First-principles data

When tetragonal Ca2Fe6P5 in I4/mmm is calculated with r2SCAN meta-GGA, the volume is 15.4 Å³/atom.

When tetragonal La2NiIr3Si4 in P-4m2 is calculated with r2SCAN meta-GGA, the volume is 17.4 Å³/atom.

When tetragonal Rb2TlNbCl6 in I4/m is calculated with r²SCAN+rVV10, the volume is 30.8 Å³/atom.

We ran r²SCAN+rVV10 on monoclinic C12H24S4 in P21 and found that its volume is 9.2 Å³/atom.

When rhombohedral ThOI in R-3m is calculated with r²SCAN+rVV10, the volume is 26.3 Å³/atom.

We ran r2SCAN meta-GGA on orthorhombic V4WRh5 in Pmmm and found that its volume is 13.7 Å³/atom.

We ran r²SCAN+rVV10 on monoclinic AsSF in P21/m and found that its volume is 20.6 Å³/atom.

When orthorhombic K2Cu3US5 in Cmcm is calculated with r2SCAN meta-GGA, the volume is 22.0 Å³/atom. When K2Cu3US5 (Cmcm) is measured, the volume is 21.63 Å³/atom (153 K, diffraction).

When Ta5Ni4As4 in I4/m is calculated with r2SCAN meta-GGA, the volume is 14.3 Å³/atom.

When rhombohedral HfFeCo2 in R-3m is calculated with r2SCAN meta-GGA, the volume is 13.4 Å³/atom.

We ran r2SCAN meta-GGA on tetragonal BaSrMg2Si2 in P4mm and found that its volume is 27.2 Å³/atom.

We ran r2SCAN meta-GGA on MgNiSb in Pnma and found that its volume is 18.2 Å³/atom.

We ran r2SCAN meta-GGA on orthorhombic Sr3Mg6In5 in Immm and found that its volume is 27.4 Å³/atom.

When Na2SrHfS4 in P2/m is calculated with r2SCAN meta-GGA, the volume is 22.7 Å³/atom.

We ran r2SCAN meta-GGA on Mn2Pt4Cu3 in C2/m and found that its volume is 13.9 Å³/atom.

When monoclinic NaTl2YCl6 in P21/c is calculated with r²SCAN+rVV10, the volume is 28.0 Å³/atom.

We ran r2SCAN meta-GGA on tetragonal Ta4Nb5Pd in P4/mmm and found that its volume is 17.7 Å³/atom.

When orthorhombic LaRh2Si in Cmcm is calculated with r2SCAN meta-GGA, the volume is 18.8 Å³/atom.

When HgZnBr4 in I41/a is calculated with r²SCAN+rVV10, the volume is 30.4 Å³/atom.

We ran r2SCAN meta-GGA on orthorhombic Zr6AgZn5 in Immm and found that its volume is 18.7 Å³/atom.

When rhombohedral Zn2GaCr3Se8 in R-3m is calculated with r2SCAN meta-GGA, the volume is 21.1 Å³/atom.

We ran r2SCAN meta-GGA on rhombohedral Rb2CaZn3F12 in R-3m and found that its volume is 15.4 Å³/atom.

We ran r2SCAN meta-GGA on TiMnFeAl in F-43m and found that its volume is 13.8 Å³/atom.

We ran r²SCAN+rVV10 on Ca5GaBi6 in C2/m and found that its volume is 29.4 Å³/atom.

When tetragonal MgAl4 in I4/m is calculated with r2SCAN meta-GGA, the volume is 17.1 Å³/atom.

We ran r2SCAN meta-GGA on monoclinic Na9LuSi4S12 in C2 and found that its volume is 21.2 Å³/atom.

We ran r2SCAN meta-GGA on TiSe2 in Fd-3m and found that its volume is 22.6 Å³/atom. Measurements on TiSe2 (P-3m1) find a volume of 21.60 Å³/atom (diffraction).

We ran r²SCAN+rVV10 on monoclinic RbTeSe in C2 and found that its volume is 38.6 Å³/atom.

When monoclinic La2YScBi4 in P2/m is calculated with r²SCAN+rVV10, the volume is 32.6 Å³/atom.

We ran r2SCAN meta-GGA on K3Sr2NpO6 in C2/m and found that its volume is 17.5 Å³/atom.

We ran r²SCAN+rVV10 on monoclinic La3BiAsO in P21/m and found that its volume is 30.4 Å³/atom.

When tetragonal SrRhBi2 in P4/nmm is calculated with r²SCAN+rVV10, the volume is 27.6 Å³/atom.